CrNbCSi (space group R3m, no. 160), biaxially strained by -0.8% in the (0001) plane
functional: vdW-DF-cx
net spin moment: 0.08 μ_B/atom

ZrGeO4 (space group P4/nbm, no. 125)
functional: MACE-MPA-0+D3(BJ) (machine-learned potential)
modulus of rigidity (Hill average): 74.04 GPa
Young's modulus (Voigt–Reuss–Hill average): 200.3 GPa
ν (Hill average): 0.353
longitudinal sound velocity v_l (polycrystalline): 7.387 km/s
shear sound speed (polycrystalline): 3.523 km/s
Debye temperature Θ_D from the average sound velocity: 537.5 K

NaLaHf2O6 (space group P4/mmm, no. 123)
functional: MACE-MPA-0 (machine-learned potential)
lowest zone-center optical phonon frequency (negative if imaginary): -71.84 cm-1

InGaSc2N4 (space group P3m1, no. 156), in the InGaAl2N4 lattice
functional: PET-OMAD-S (machine-learned potential)
lowest zone-center optical phonon frequency (negative if imaginary): 34.89 cm-1

Hf3Ti5Si8 (space group Pmm2, no. 25), external pressure of 20 GPa
functional: PBEsol
computed bandgap energy: 0.00 eV

Mn6PbGeC2 (space group P4/mmm, no. 123)
functional: PW91
remark: doubtful: the average over energy may be far from the value at the Fermi level itself, and can even change the other way
average DOS within approximately ±0.2 eV of the Fermi level: 0.796 states/eV per atom
spin polarisation of the electronic states near the Fermi level: -47.99 %

HgI (space group P6_3mc, no. 186)
functional: LDA
remark: doubtful
average DOS within approximately ±0.2 eV of the Fermi level: 0.441 states/eV per atom
Fermi-surface average of v_F: 3.399 10⁵ m/s

Hg2SeTe (space group P3m1), +1% uniaxial strain along [11-20]
functional: SevenNet-0 (machine-learned potential)
remark: without LO-TO splitting
highest phonon wavenumber at q = 0 (without LO–TO splitting): 143 cm-1

AsSbSTe2 (space group R3m, no. 160), external pressure of 4 GPa
functional: PET-MAD-S 1.6+D3(BJ) (machine-learned potential)
lowest zone-center optical phonon frequency (negative if imaginary): 50.66 cm-1

La2FeAlO6 (space group P4/mmm)
functional: LAK
average DOS within approximately ±0.2 eV of the Fermi level: 0.229 states/eV per atom
spin polarisation of the electronic states near the Fermi level: -53.37 %
largest local spin magnetic moment μ_spin: 2.284 μB

CrSBr (space group Pmmn, no. 59), +1.6% axial strain in the [001] direction
functional: B3LYP
computed bandgap energy: 2.12 eV
experiment: unstrained CrSBr (Pmmn): band gap = 1.5 eV (approximate)

bcc Co
functional: PW91
average DOS within approximately ±0.2 eV of the Fermi level: 1.426 states/eV per atom
Fermi-surface average of v_F: 3.313 10⁵ m/s
spin polarisation of the electronic states near the Fermi level: -79.80 %
largest local spin magnetic moment μ_spin: 1.760 μB
experiment: Co (Im-3m): ordered moment = 1.7 μB (film, for Co)

SnO, atomically thin sheet, biaxial in-plane strain ε = +1.6%
functional: PBEsol
CBM depth below vacuum: 3.02 eV

MnBi2S4, sheet
functional: PBEsol
ionization potential (IP): 5.51 eV

LaZn2 (space group P6/mmm, no. 191), +1.5% shear, axes [1-100] and [0001]
functional: PET-OMat-S (machine-learned potential)
E(ε) − E(0): 0.180 meV atom⁻¹
stress in shear: 0.172 GPa

Co3SiO5 (space group Pmn21)
functional: PBE+U
E_form: -1.90 eV per atom

TbRhSi3 (space group I4mm, no. 107), biaxially strained by +0.75% in the (001) plane
functional: CHGNet 0.3.0 (machine-learned potential)
E(ε) − E(0): 0.587 meV atom⁻¹
⟨σ_∥⟩ (tension positive): 0.638 GPa

AgPt3B (space group P6/mmm, no. 191)
functional: PBEsol
volumetric mass density: 16.30 g/cc
average nearest-neighbor distance: 2.255 Å
lattice parameter a: 5.489 Å
c-axis lattice parameter: 5.498 Å
average Ag-site bond length (first coordination sphere): 3.050 Å

ZrPtSi (space group F-43m, no. 216), biaxially strained by -1.5% in the (001) plane
functional: PET-MAD-S 1.6+D3(BJ) (machine-learned potential)
lowest zone-center optical phonon frequency (negative if imaginary): 226.6 cm-1

Sc2InN3 (space group C2/m, no. 12)
functional: LAK
volume: 12.1 Å3/atom

MnZr2MoB8 (space group Pmmm, no. 47)
functional: WC
average DOS within approximately ±0.4 eV of the Fermi level: 0.333 states/eV per atom
spin polarisation of the electronic states near the Fermi level: 16.87 %
largest local spin magnetic moment μ_spin: 2.746 μB

Sc3AlB2N6 (space group Amm2)
functional: rev-vdW-DF2
volume: 11.5 Å3/atom

LaPt4In (space group F-43m)
functional: PBEsol
lattice parameter a: 7.635 Å
volumetric mass density: 15.43 g/cc
average nearest-neighbor distance: 2.845 Å
minimum first-shell distance around Pt: 2.685 Å
distance from platinum to the furthest atom in its first coordination sphere: 2.714 Å

CdAs2 (space group I4_122, no. 98)
functional: PBEsol+D3(BJ)
computed direct band gap: 0.805 eV

GeSi3C3Sn (space group Pmm2, no. 25)
functional: PBE
lattice parameter a: 3.138 Å
unit cell dimension b: 7.379 Å
c-axis lattice parameter: 4.774 Å
volumetric mass density: 4.681 g/cc
average nearest-neighbor distance: 2.028 Å

Re3Co5 (space group Pmm2), +1.2% biaxial strain in the (010) plane
functional: PET-OMat-S (machine-learned potential)
volume: 12.7 Å3/atom

H4AsF (space group P6_3mc, no. 186)
functional: PBE
remark: doubtful; without LO-TO splitting
highest phonon wavenumber at q = 0 (without LO–TO splitting): 3367 cm-1

PbSnSTe (space group Pmmn), +2.4% uniaxial strain along [001], other dimensions held
functional: PET-OMat-S (machine-learned potential)
E(ε) − E(0): 2.890 meV atom⁻¹
uniaxial stress (+ tensile, − compressive): 1.163 GPa

Ge2N2O (space group Cmc21)
functional: mBJ
computed bandgap energy: 4.63 eV

Sn2SeTe (space group R-3m, no. 166), in the Pb2SeTe lattice
functional: PET-OMAD-S (machine-learned potential)
lowest zone-center optical phonon frequency (negative if imaginary): -46.42 cm-1

HfPtSe4 (space group P2/m, no. 10), +1.5% strain along the [001] axis, no transverse cell relaxation
functional: PBE+D3(BJ)
E(ε) − E(0): 1.138 meV atom⁻¹
uniaxial stress (+ tensile, − compressive): 1.250 GPa

Pb3SnTi2O9 (space group Cm), +1% uniaxial strain along [010], other dimensions held
functional: LDA+U
remark: doubtful
m_e*: 0.45 m0